DFT results

GW (G0W0 from PBE) predicts that AgF2H (R-3m) (at 8 GPa) has a calculated band gap of 3.43 eV. HSE predicts that AgAlSiTe2Se2 (C2) (C2 ordered phase, 100% dissimilar pairs) has a calculated band gap of 2.58 eV. HSE gives CuAl8 (I4/mmm) (using the NbAl8 cell parameters) a calculated band gap of 0.00 eV. HSE gives Ba2IrO4 (P4/mmm) a calculated band gap of 2.16 eV. When Ba2IrO4 (I4/mmm) is measured, the band gap is 0.11 eV (film, 295 K, optical absorption edge). vdW-DF predicts that NiAl3 (Pmmm) (+1.6% biaxial strain in the (001) plane, other dimensions held) has a calculated band gap of 0.00 eV. Measurements on unstrained NiAl3 (Pnma) find a band gap of 0 eV (metallic, no gap). r²SCAN gives Ga2AsPO6 (R3m) a calculated band gap of 2.60 eV. rVV10 gives C16H4F10N4 (P-1) a calculated band gap of 1.99 eV. HSE03 gives BiSbTe (P4/nmm) a calculated band gap of 0.00 eV. MS-PBEl gives CrIr2Co (Pmmn) a calculated band gap of 0.00 eV. vdW-DF-C09 gives In5AlP5As (P3m1) a calculated band gap of 0.50 eV. GGA-PBEsol predicts that MoRu6Co3 (P3m1) has a calculated band gap of 0.00 eV. r²SCAN predicts that α-rhombohedral B (uniaxially strained by +1.6% along [11-20]) has a calculated band gap of 1.63 eV. As measured, unstrained B (phase not stated) has a band gap of 1.55 eV (298 K). HSE gives Ca2Cu2ZnO2S2 (I4/mmm) (-3% biaxial strain in the (100) plane) a calculated band gap of 2.25 eV. GW (G0W0 from HSE06) gives hexagonal SrNiO3 (at 6 gigapascals) a calculated band gap of 3.79 eV. HSE12 predicts that BaMn2Al2 (I4/mmm) has a calculated band gap of 0.00 eV. HSE predicts that Pd3Cu2In2 (R-3m) ((0001) plane strained biaxially by +0.5%) has a calculated band gap of 0.00 eV.